{"formula": "WS2", "sg": "P63/mmc", "case": "sheet, 2 layers", "lab value": "WS2 (R3m): ionisation energy 5.74 eV (film, 1 layer)", "xc": "HSEsol", "valence band maximum below the vacuum level [eV]": 5.71}
{"formula": "SnHf2SiO8", "sg": "Immm", "case": "neutral oxygen vacancy (VO) (next to 2 Hf and 1 Sn), 36 atoms/cell", "xc": "HSE06@PBE", "calculated widest band gap in the vicinity of the Fermi level [eV]": 3.119, "calculated E_LUMO − E_HOMO [eV]": 3.119}
{"formula": "HfZrN2", "sg": "P-6m2", "xc": "DFT-LDA", "average DOS within approximately ±0.2 eV of the Fermi level [states/eV per atom]": 0.267}
{"formula": "HfZrCN", "sg": "P4/mmm", "case": "neutral nitrogen vacancy (VN), 32 atoms/cell", "xc": "optB86b-vdW", "average DOS within approximately ±0.4 eV of the Fermi level [states/eV per atom]": 0.246}
{"formula": "KLaHf2O6", "sg": "I-42m", "xc": "mBJ", "calculated widest band gap in the vicinity of the Fermi level [eV]": 4.072, "calculated E_LUMO − E_HOMO [eV]": 4.072}
{"formula": "bcc indium metal", "case": "cadmium at a substitutional site (CdIn), site fraction 1/32", "xc": "r2SCAN meta-GGA", "remark": "doubtful", "substitution energy E_sub [eV]": 0.01}
{"formula": "HfTaZr2Nb4W4", "sg": "Pmm2", "xc": "MACE-MPA-0 (machine-learned potential)", "Hill shear modulus [GPa]": 66.50, "VRH-averaged elastic modulus E [GPa]": 177.4, "highest Γ-point phonon frequency of the simulation cell [cm-1]": 235.4, "energy relative to the composition-weighted average of HfZrNb2W2 and TaZrNb2W2 in their Pmma forms [meV atom⁻¹]": 2.984}
{"formula": "zinc-blende CdTe", "sg": "F-43m", "case": "(110) surface, 9.2 Å film", "xc": "GGA-PBEsol", "mean nearest-neighbour (NN) spacing [Å]": 2.765, "film thickness measured between the outermost atomic centers [Å]": 7.370, "min. internuclear distance [Å]": 2.759}
{"formula": "CuRh2Se4", "sg": "I41/amd", "case": "neutral rhodium antisite on the copper site (RhCu), 28 atoms/cell", "xc": "GGA-PBEsol", "average DOS within approximately ±0.4 eV of the Fermi level [states/eV per atom]": 0.475}
{"formula": "Zr2GeSi3N8", "sg": "R-3m", "xc": "r2SCAN meta-GGA", "remark": "doubtful: it includes the strain energy of another functional's geometry", "enthalpy of formation [eV atom⁻¹]": -0.89}
{"formula": "TaNbC2", "sg": "P4/mmm", "xc": "GGA-PBEsol", "average DOS within approximately ±0.2 eV of the Fermi level [states/eV per atom]": 0.332, "average band velocity magnitude at EF [10⁵ m/s]": 8.647}
{"formula": "Sn5S2Se3", "sg": "R-3m", "case": "(11-20) surface, 8.4 Å film", "xc": "GGA-PBE", "calculated band gap [eV]": 0.91}